Computed values

RPBE predicts that NaAg2SbS4 [I-42m] has a computed band-gap energy of 0.89 eV.
LDA predicts that Al2O2Se [I4/mmm] (remark: without LO-TO splitting) has a highest-frequency Γ mode without LO–TO splitting of 738 cm-1.
PBEsol predicts that K4Ag2AsBi [Amm2] (+3% (001) biaxial strain, out-of-plane dimension fixed) has a strain energy E_s of 6.556 meV atom⁻¹ and a ⟨σ_∥⟩ (tension positive) of 1.034 GPa.
r2SCAN gives Ga3Al3PAs5 [P3m1] (remark: without LO-TO splitting) a highest-frequency Γ mode without LO–TO splitting of 440 cm-1.
PBEsol predicts that TiAl3O6 [R3] ((0001) in-plane biaxial strain of +2.25%) has a volume per atom of 9.4 Å3/atom.
PBEsol predicts that RuNi [R-3m] has a mass per unit volume of 11.03 g/cm3, an avg. NN distance r_NN of 2.555 Å, a unit cell dimension a of 2.589 Å, a c of 12.43 Å and a mean bond length between the Ni site and its 12 nearest neighbours of 2.572 Å.
PBEsol predicts that a sheet of Ti2Te2P has an electronic DOS in a window of about ±0.2 eV centered on the Fermi energy of 0.496 states/eV per atom.
r2SCAN+rVV10 predicts that wurtzite aluminum monophosphide [P63mc] (remark: without LO-TO splitting) has a highest-frequency Γ mode without LO–TO splitting of 442 cm-1.
Experiment gives Li2SrGeS4 (I-42m) a volume of 20.73 Å³/atom (293 K, diffraction). PET-MAD-S 1.6 (machine-learned potential) predicts that Li2SrGeS4 [I-42m] has a volume per atom of 21.0 Å3/atom.
PET-OMat-S (machine-learned potential) predicts that Sn3Si5 [Pmm2] has a volume per atom of 25.7 Å3/atom.
Measurements on FeAlO3 (Pna21) at ambient pressure find a volume of 9.85 Å³/atom (298 K, diffraction). PBEsol predicts that FeAlO3 [R32] (at 4 GPa) has a volume per atom of 9.0 Å3/atom.
PBE gives LaFe2TiO6 [P3m1] a net magnetic moment μ of 0.90 μB per atom.
PBE+D3(BJ) predicts that Sn2S3Se [P3m1] ((0001) in-plane biaxial strain of -1.2%) has a volume per atom of 23.0 Å3/atom.
AM05 predicts that AlNbO4 [Pnc2] (-2.25% biaxial strain in the (100) plane) has a frequency of the lowest Γ-point optical mode (negative values denote imaginary frequencies) of 133.6 cm-1.
r2SCAN gives Si4C3Ge [Cm] an electronic DOS in a window of about ±0.2 eV centered on the Fermi energy of 0.200 states/eV per atom.
PBE gives scandium orthoarsenate [I-4] (remark: doubtful) an avg. NN distance r_NN of 1.742 Å.
LAK predicts that nickel monoselenide [P63/mmc] (in the NiS lattice) has an electronic DOS in a window of about ±0.2 eV centered on the Fermi energy of 0.513 states/eV per atom, an avg. Fermi velocity v_F of 4.514 10⁵ m/s and a highest spin magnetic moment among all atomic sites of 0.000 μ_B.
r2SCAN predicts that Li2BiAsF12 [P-1] has a volume per atom of 12.5 Å3/atom.
When Fe3O4 (Fd-3m) is measured, the volume is 10.53 Å³/atom (10 K, diffraction). PBEsol gives inverse spinel triiron tetraoxide a volume per atom of 10.2 Å3/atom.
PBEsol predicts that BaSrHfPbO6 [F-43m] (remark: doubtful) has a directional harmonic mean hole mass ⟨1/m_h*⟩⁻¹ of 1.213 m₀.
r2SCAN gives stannite copper cadmium tin selenide a ΔH_f of -0.45 eV/atom.
PBE gives sodium lanthanum titanate [P4/mmm] a ΔH_f of -3.06 eV/atom.
LDA gives Ge2SbS2I3 [Cmcm] (at 2 GPa) a CBM effective mass of 0.20 m₀.
PET-OMat-S (machine-learned potential) predicts that PtPdNi2Si4 [Pm] ((001) in-plane biaxial strain of -1.6%) has a volume per atom of 13.5 Å3/atom.
LDA predicts that NiAs-type nickel monotelluride [P63/mmc] (-1.5% (0001) biaxial strain, out-of-plane dimension fixed) has a frequency of the lowest Γ-point optical mode (negative values denote imaginary frequencies) of 119.1 cm-1.
BLYP gives a two-dimensional crystal of InGaSSe a computed band-gap energy of 1.26 eV.
PBEsol gives SrHfO3 [Imma] (remark: doubtful) a directional harmonic mean hole mass ⟨1/m_h*⟩⁻¹ of 2.181 m₀.
MACE-MPA-0 (machine-learned potential) gives CuPt [P-6m2] a volume per atom of 14.0 Å3/atom.
Experimentally, PtFe (chemically ordered) has an ordered moment of 2.8 μB (for Fe, neutron diffraction). PBEsol predicts that PtFe [Pm-3m] (remark: not the ground state) has an electronic DOS in a window of about ±0.2 eV centered on the Fermi energy of 1.362 states/eV per atom, an avg. Fermi velocity v_F of 3.243 10⁵ m/s, a degree of spin polarisation around E_F of -80.92 % and a highest spin magnetic moment among all atomic sites of 2.898 μ_B.
LDA gives CsKSnCl6 [P42/mmc] (remark: doubtful) a directional harmonic mean hole mass ⟨1/m_h*⟩⁻¹ of 1.474 m₀.
LDA gives half-Heusler HfPtGe a directional harmonic mean hole mass ⟨1/m_h*⟩⁻¹ of 0.323 m₀, an arithmetic mean of the Voigt and Reuss shear moduli of 67.70 GPa, a VRH-averaged elastic modulus E of 179.8 GPa, an elastic tensor component C11 of 238.6 GPa, an elastic tensor component C12 of 142.1 GPa and an elastic tensor component C44 of 84.92 GPa.
PBEsol predicts that PtPd3Ni2Si3 [Amm2] (-1% uniaxial deformation along [001]) has a volume per atom of 13.0 Å3/atom.